crystal & symmetry & system & method & result & observed \\
\hline
orthorhombic PtSeS & Pca2$_1$, No. 29 & - & HSE & computed band gap 1.88 eV & - \\
VO & Pbcm & - & r²SCAN+U & enthalpy of formation -2.09 eV per atom & VO (face-centred cubic, Fm-3m): formation enthalpy = -431.8 kJ/mol, or -2.238 eV/atom (298 K) \\
Cs2PdF6 & P-3m1 & - & r²SCAN+rVV10 & computed E$_g$ (direct) 2.79 eV & - \\
hexagonal TbAuSi & P6$_3$/mmc, No. 194 & - & GGA-PBE & D$_{calc}$ 10.12 g cm⁻³; ΔE vs. competing phases -67 meV/atom; N(E$_F$) 0.46 per eV per atom & - \\
tetragonal Yb$_2$AlSi$_2$ & P4/mbm, No. 127 & - & GGA-PBEsol & average linear CTE at 300 K from full quasi-harmonic PBEsol calculations 13.6 10⁻⁶/K; fraction of the positive thermal expansion canceled by negative-Grüneisen modes at 300 K (PBEsol) 0.0 % & - \\
YIr2B2C & I4/mmm & (110) surface & r²SCAN & surface formation energy 1.92 J/m² & - \\
infinite-layer SrFeO$_2$ & P4/mmm, No. 123 & double counting: following, kelvin: 600 & PBEsol+DMFT at 600 K, paramagnetic & paramagnetic bandgap E$_g$ calculated with DMFT 1.1 eV; largest long-time local moment (z component, paramagnetic DMFT) 3.8 μ_B; largest equal-time local moment ⟨m_z²⟩^(1/2) from dynamical mean-field theory (DMFT) 3.85 μ_B & - \\
triclinic KBaNbO$_4$ & P$\bar{1}$, No. 2 & - & r²SCAN & magnetic moment 0.00 μB/atom & - \\
tetragonal LaRhPtGeSi & P4/nmm, No. 129 & - & r²SCAN & magnetic moment 0.00 μB/atom & - \\
tetragonal K$_2$CoMnO$_4$ & P4mm, No. 99 & - & r²SCAN & computed band gap 0.00 eV & - \\
triclinic CoCrF$_6$ & P$\bar{1}$, No. 2 & - & r²SCAN+U & energetic preference for ferromagnetism over the lowest-lying alternative ordering -72.2 meV per magnetic atom & - \\
AlF3 & P4132 & - & r²SCAN & bulk modulus 118 GPa & AlF3 (R-3c): bulk modulus = 53.06 GPa (powder, 295 K, diamond-anvil X-ray diffraction) \\
cubic CoRhPd$_6$ & Fm$\bar{3}$m, No. 225 & - & r²SCAN & D$_{calc}$ 11.44 g cm⁻³; ΔE vs. competing phases 44 meV/atom; crystal binding energy relative to isolated atoms 4.32 eV per atom; N(E$_F$) 1.11 per eV per atom & - \\
orthorhombic VRu$_2$Ir$_5$ & Cmmm, No. 65 & - & GGA-PBE & shear modulus of elasticity 201 GPa; Young's modulus E 500 GPa & - \\
monoclinic FeB$_2$O$_3$F$_2$ & Cm, No. 8 & - & a learned potential, which relaxed it where DFT didn't & volume after relaxation with a machine-learning potential only 9.86 Å³/atom; MLFF formation energy at the MLFF-optimized geometry -2.609 eV per atom; E$_{hull}$ (ML potential only, no DFT relaxation) 7 meV/atom & - \\
cubic Ba$_2$BiAcO$_6$ & Fm$\bar{3}$m, No. 225 & - & r²SCAN & D$_{calc}$ 7.41 g cm⁻³; ΔE vs. competing phases 50 meV/atom; crystal binding energy relative to isolated atoms 5.20 eV per atom & - \\
1T-ZrSe$_2$ & P$\bar{3}$m1, No. 164 & - & r²SCAN+D4 & atomic volume 26.1 Å³/atom & - \\
tetragonal ordered PtHg$_{0.5}$Zn$_{0.5}$ & P4/mmm, No. 123 & - & r²SCAN & atomic volume 15.9 Å³/atom & - \\
monoclinic BiAuS$_2$ & P2$_1$/m, No. 11 & - & r²SCAN+rVV10 & D$_{calc}$ 6.91 g cm⁻³; ΔE vs. competing phases 85 meV/atom; crystal binding energy relative to isolated atoms 3.35 eV per atom & - \\
trigonal ZnPtTe$_2$Br$_2$ & P3m1, No. 156 & - & r²SCAN+rVV10 & magnetic moment 0.00 μB/atom & - \\
monoclinic K$_2$CuAuCl$_6$ & P2$_1$, No. 4 & - & r²SCAN+rVV10 & largest atomic magnetic moment 0.53 μ_B; saturation magnetization 0.00 T & - \\
monoclinic Na$_7$Bi$_3$O$_{10}$ & C2, No. 5 & - & r²SCAN & atomic volume 13.2 Å³/atom & - \\
monoclinic Hf$_2$VN$_3$ & C2/m, No. 12 & - & r²SCAN & enthalpy of formation -1.71 eV per atom & - \\
cubic Cs$_2$AgBiCl$_6$ & - & - & HSE & B (HSE06) 24 GPa; G$_{HSE06}$ 8 GPa; Young's modulus calculated with HSE06 22 GPa & - \\